When NiPd2Sc3 (P4/mmm) is calculated with r²SCAN (remark: without LO-TO splitting), the highest phonon wavenumber at q = 0 (without LO–TO splitting) is 245 1/cm.
We ran GGA-PBEsol on Cs2PtCl2Br2 (Pmm2) (-2% biaxial strain in the (001) plane) (remark: without LO-TO splitting) and found that its highest phonon wavenumber at q = 0 (without LO–TO splitting) is 314 1/cm.
We ran r²SCAN on InCu2LaO4 (P-3m1) (-3% biaxial strain in the (0001) plane) and found that its strain energy per atom is 14.53 meV atom⁻¹ and its average of the two in-plane principal stresses (tension taken as positive) is -4.974 GPa.
When PdAuSn (I4mm) (on the lattice of AgAuSn) is calculated with HISS, the density of states N(E) averaged over approximately EF ± 0.2 eV is 0.332 states/eV per atom.
When ZrLiSe2 (P-3m1) is calculated with r²SCAN+D3(BJ), the volume is 20 Å³/atom.
We ran PET-OMat-S (machine-learned potential) on Cu2AgCl4 (I-4) (remark: without LO-TO splitting) and found that its highest phonon wavenumber at q = 0 (without LO–TO splitting) is 260 1/cm.
We ran r²SCAN on HfFeNiSi2 (I-4m2) and found that its lowest zone-centre optic mode frequency (negative when imaginary) is 137.4 1/cm.
When Al2SiTe (I-42d) is calculated with LDA, the volume is 26 Å³/atom.
When Si3Ge3N8 (R-3m) (on the lattice of Zr3Si3N8) is calculated with GGA-PBEsol (remark: without LO-TO splitting), the highest phonon wavenumber at q = 0 (without LO–TO splitting) is 704 1/cm.
When ramsdellite-type titanium dioxide (at 10 GPa) is calculated with HSE06 (remark: without LO-TO splitting), the highest phonon wavenumber at q = 0 (without LO–TO splitting) is 938 1/cm. In experiments on TiO2 (rutile, P42/mnm) at ambient pressure, the highest zone-centre phonon is 826 cm⁻¹ (single crystal, B2g mode).
When Zn2MgO3 (I4/mmm) (+2.25% biaxial strain in the (001) plane, other dimensions held) is calculated with r²SCAN-L, the strain energy per atom is 9.825 meV atom⁻¹ and the average of the two in-plane principal stresses (tension taken as positive) is 7.418 GPa.
When Al2WMo (P4mm) is calculated with r²SCAN, the density of states N(E) averaged over approximately EF ± 0.2 eV is 0.420 states/eV per atom, the mean Fermi velocity ⟨vF⟩ is 5.036 10⁵ m/s, the intraband plasma frequency ωp (isotropic average) is 4.493 eV, the in-plane Drude plasma frequency is 5.018 eV, the Drude plasma energy ħω_p along the c axis is 3.195 eV and the ρ0λ averaged over transport directions is 14.07 10⁻¹⁶ Ω m².
When Ba2CuAgCd2S5 (Cm) (+2.25% biaxial strain in the (001) plane, other dimensions held) is calculated with HSE06 (remark: without LO-TO splitting), the highest phonon wavenumber at q = 0 (without LO–TO splitting) is 292 1/cm.
When Co3HoB2 (P6/mmm) (+1.5% uniaxial strain along [11-20]) is calculated with OFR2, the highest spin moment of any atom is 3.771 Bohr magnetons. In experiments on unstrained Co3HoB2 (phase not stated), the ordered moment is 5.08 μB (for Ho, 4.5 K, neutron diffraction).
When MgLiVO4 (Cmcm) is calculated with GGA-PBEsol, the volume is 11 Å³/atom. Experiment gives MgLiVO4 (Cmcm) a volume of 10.80 Å³/atom (293 K, diffraction).
We ran PET-OMat-S (machine-learned potential) on AlV2 (Cmcm) (at 6 GPa) (remark: without LO-TO splitting) and found that its highest phonon wavenumber at q = 0 (without LO–TO splitting) is 402 1/cm.
We ran r²SCAN on sodium hydrosulfide (I4mm) and found that its calculated energy band gap is 3.3 eV.
We ran HSE06 on BaSbSi (P-6m2) (on the lattice of BaGeSi) and found that its calculated energy band gap is 0.0 eV.
When AlZn3Sc4 (R-3m) is calculated with PET-MAD-S 1.6 (machine-learned potential), the volume is 19 Å³/atom.
We ran r²SCAN on W6Ti (R-3m) and found that its density of states N(E) averaged over approximately EF ± 0.2 eV is 0.389 states/eV per atom.
We ran HSE06 on LiSb3O4Cl2 (Amm2) and found that its calculated lowest direct bandgap is 3.477 eV.
When Sc2FeRuIn2 (Amm2) (+1.2% uniaxial strain along [100]) is calculated with N12-SX (remark: doubtful: the k-points may have missed a band edge, or a crossing of bands), the calculated energy band gap is 0.8 eV.
When WFeB4 (Immm) is calculated with PBEsol+SOC, the calculated energy band gap is 0.0 eV.
We ran vdW-DF2 on In4GaAs3Sb2 (R3m) and found that its ΔEf is -0.2 eV/atom.